Computed values

VTaO5 in P21/c, no. 14 / r²SCAN+rVV10 / magnetic moment per atom 0.0 μ_B/atom
β-BaZn2As2 in I4/mmm, (103) surface / r²SCAN+rVV10 / E_vac − E_VBM 3.9 eV
IrOs in Pmma, no. 51 / r2SCAN meta-GGA / ΔHf 0.0 eV per atom
Be2Hf in P6/mmm, no. 191, (11-22) slab / r2SCAN meta-GGA / surface energy 2.4 J/m2
anorpiment (As2S3) in P-1, no. 2 / r²SCAN+rVV10 / theoretical electronic band gap 2.0 eV [expt.: As2S3 (orpiment, P21/c): band gap 2.6 eV (approximate)]
Ac2Th5Ni12 in P6/mmm / r²SCAN+rVV10 / theoretical electronic band gap 0.0 eV
MoS2: monolayer MoS2 with 2 Ni and 1 Re added, and 1 Mo and 1 S removed, structure 61b495 / our DFT code (PBEsol) / ΔE vs. initial structure -0.35 eV
KTaB2O6 in R-3, no. 148 / r²SCAN+rVV10 / ΔHf -2.8 eV per atom
Ba3ClF5 in R3m, no. 160 / r2SCAN meta-GGA / magnetic moment per atom 0.0 μ_B/atom
NiIn2 in Fm-3m, (110) surface, no spin / r²SCAN+rVV10 / WF 4.5 eV
2:1 CN:P mixed monolayer on the carbon face of cubic (3C) SiC(111) strained by +1% / DFT (PBEsol) / ΔE_graft 0.215 eV per site
LiNbO3-type SnMgO3 / r²SCAN+rVV10 / ΔHf -2.4 eV per atom
Cu2Ca3P2S in R-3m, no. 166 / r²SCAN+rVV10 / ΔHf -1.4 eV per atom
CoInO3 in P21/m / r²SCAN+U / ΔHf -1.5 eV per atom
Si: the Si(001) surface with 2 N, 1 O and 1 H added, and 1 Si removed, structure 1cb5df / our DFT code (PBEsol) / ΔE vs. initial structure -1.04 eV
H|Ge1Si2|Cl at +1% strain with 16.5×10¹² holes per cm² / VASP (PBE, rigid bands) / Stark shift of the band gap 74 meV
CaCeUO6 in P3m1 / r²SCAN+U / theoretical electronic band gap 2.3 eV
TiV2Ru5Ge2 in I4/mmm, (001) surface / RPBE (remark: on the VGe side of (001), nearest to V) / RPBE energy of N2 fragments coadsorbed on neighboring sites 0.37 eV
Li2Ce4N4S3 in R3m, (0001) surface / r²SCAN+rVV10 / E_vac − E_VBM 3.9 eV
W3Cs2P3 in P-6m2, no. 187, (10-10) slab / DFT (PBE) / surface energy 0.3 J/m2
Na3TaBr2F6 in P-1, (001) surface / r²SCAN+rVV10 / E_vac − E_VBM 7.0 eV
Cu2GeI4 in P2/m, no. 10 / DD-r²SCANH with spin-orbit coupling / DD-r²SCANH Eg(min. direct) − Eg(fundamental) 0.15 eV
brownmillerite In2Ba2O5 / r²SCANh / theoretical electronic band gap 2.1 eV [expt.: optical gap 2.94 eV (at an unstated temperature, by diffuse reflectance spectroscopy, on a polycrystal)]
10 µm of 3C-SiC, doped to 5e15 cm⁻³ / DFT (PBEsol) / ΔEf relative to the binaries 0.0 meV/atom